At the vdW-DF3-opt1 level, monoclinic Ca₂NiN₂ [No. 12] (-1% uniaxial strain along [010]) shows a density of states within about 0.2 eV of the Fermi level of 0.372 states/eV per atom.

At the rev-vdW-DF2 level, monoclinic Ta₂GaCl₆ [No. 12] (-1% biaxial strain in the (001) plane) shows a volume of 22.7 Å³ per atom.

At the HSE level, Cd2SnSiAs2Sb2 [P1] shows a theoretical smallest direct gap of 0.570 eV.

According to PET-OMat-S (machine-learned potential), kesterite-type ZnCu₂GeSe₄ has a shear modulus (Hill average) of 27.87 GPa, a Young's modulus (Hill average) of 72.51 GPa, an elastic constant C11 of 84.17 GPa, an elastic constant C12 of 49.52 GPa, an elastic constant C13 of 48.94 GPa and an elastic constant C33 of 83.83 GPa.

At the SevenNet-0 (machine-learned potential) level, BaCaHf2O6 [P4/mmm] (remark: without LO-TO splitting) shows a highest zone-center phonon of 804 cm⁻¹.

According to PET-OMAD-S (machine-learned potential), orthorhombic Cu₂HgSiSe₄ [No. 31] has a volume of 22.0 Å³ per atom.

At the GGA-PBEsol level, cubic Fe₂CoGe [No. 216] (+2% uniaxial strain along [001]) shows a density of 9.012 g/cm³, a mean distance to the nearest neighbour of 2.442 Å, a shortest distance from Co to its first shell of neighbours of 2.442 Å, a longest distance from Co to its first shell of neighbours of 2.442 Å and a mean transverse strain of -0.812 %.

According to PET-OMat-S+D3(BJ) (machine-learned potential), orthorhombic NaGaSe₂ [No. 72] has a volume of 22.2 Å³ per atom.

At the LDA level, triclinic C₆H₈O₄ [No. 1] (at 3 GPa) (remark: doubtful: the cell's symmetry or starting geometry may have kept it from a lower structure) shows a hole mass (harmonic mean over directions) of 3.880 m_e.

At the GGA-PBEsol level, hexagonal SrIn [No. 194] shows a shear modulus (Hill average) of 12.43 GPa, a Young's modulus (Hill average) of 31.06 GPa, an energy relative to the R-3m structure of 58.15 meV/atom, a Poisson's ratio (Hill average) of 0.249, a longitudinal speed of sound in a polycrystal of 2.951 km/s and a transverse speed of sound in a polycrystal of 1.706 km/s.

At the rVV10 level, rhombohedral ZrSHCl [No. 160] shows a lowest optical phonon at the zone centre (negative if imaginary) of 176.2 cm⁻¹.

According to LDA, orthorhombic C₁₄H₈ClNO₂ [No. 19] (at 4.5 GPa) has a volume of 8.2 Å³ per atom. In the lab, C14H8ClNO2 (P212121) at ambient pressure shows a volume of 10.99 Å³/atom (294 K, diffraction).

According to mBEEF, GdGaO3 [Pm-3m] has a hole mass (harmonic mean over directions) of 0.735 m_e, a largest spin moment on one atom of 6.820 μB and a median energy of the optical transitions of 8.247 eV.

According to optPBE-vdW, monoclinic Co₃Pt₂Cu [No. 12] has a density of states within about 0.2 eV of the Fermi level of 0.862 states/eV per atom, a spin polarisation near the Fermi level of -62.40 % and a largest spin moment on one atom of 1.797 μB.

According to HSE, tetragonal ordered CaCd₀.₅Zn₀.₅Se₂ [No. 121] (remark: doubtful: it includes the strain energy of another functional's geometry) has a formation energy of -1.32 eV per atom.

At the LDA level, rhombohedral SbBS [No. 166] (on the lattice of SbBSe) shows a density of states within about 0.2 eV of the Fermi level of 0.148 states/eV per atom.

According to r²SCAN, tetragonal ZnLuAlSe₄ [No. 82] (at 4 GPa) has a median energy of the optical transitions of 5.346 eV.

At the GGA-PBEsol level, monoclinic AlGaO₃ [No. 15] (-0.8% biaxial strain in the (001) plane) shows a hole mass (harmonic mean over directions) of 1.972 m_e, an energy relative to the unstrained cell of 1.485 meV/atom and a mean in-plane stress, positive in tension of -2.731 GPa.

At the HISS+SOC level, cubic LaRuZn₄ [No. 216] shows a volume of 16.9 Å³ per atom.

At the TM level, rhombohedral MnCr₂PbSe₆ [No. 146] shows a density of states within about 0.2 eV of the Fermi level of 0.306 states/eV per atom, a spin polarisation near the Fermi level of 91.56 % and a largest spin moment on one atom of 3.549 μB.

At the SOGGA level, trigonal Mg₃Pd₄Ga₂ [No. 164] (-1.2% biaxial strain in the (0001) plane) shows a density of states within about 0.2 eV of the Fermi level of 0.367 states/eV per atom and a mean in-plane stress, positive in tension of -3.288 GPa.

At the PET-OMat-S (machine-learned potential) level, trigonal ordered Hf₁.₅Zr₀.₅BiP [No. 156] shows a lowest optical phonon at the zone centre (negative if imaginary) of 62.13 cm⁻¹.

According to SevenNet-l3i5+D3(BJ) (machine-learned potential), Sb8S9 [R-3m] has a volume of 23.9 Å³ per atom.

At the AM05 level, rhombohedral B₅AlN₄P₂ [No. 146] (+1% biaxial strain in the (0001) plane) shows an electron effective mass of 0.78 electron masses.

According to r²SCAN, rhombohedral NaCl₃ (sodium trichloride) [No. 166] has a formation energy of -1.04 eV per atom.

According to HISS, CoAg [P21/m] (remark: doubtful: it relaxed to a cell whose proportions differ from the given one's by over 8%) has a volume of 15.6 Å³ per atom.

According to HSEsol, trigonal ordered In₀.₅Ga₀.₅S [No. 156] has an electron effective mass of 0.20 electron masses.

According to r2SCAN+rVV10, ZnPt4Ni2Pd2 [Imm2] (remark: doubtful: it includes the strain energy of another functional's geometry) has a formation energy of -0.17 eV per atom.

At the sX-LDA level, CaVO2 [C2/m] shows a largest spin moment on one atom of 2.661 μB.

At the HSE level, monoclinic SnO₂ (tin dioxide) [No. 4] shows a theoretical band gap of 3.69 eV. When SnO2 (P42/mnm) is measured, the band gap is 3.5 eV (approximate).

According to GGA-PBEsol, trigonal ordered Sc₂Ni₃Si₀.₅Ge₀.₅ [No. 164] (-1.6% uniaxial strain along [11-20]) has a theoretical band gap of 0.00 eV.

According to rev-vdW-DF2, orthorhombic Ru₅NiAl₆ [No. 65] has a density of states within about 0.4 eV of the Fermi level of 0.613 states/eV per atom.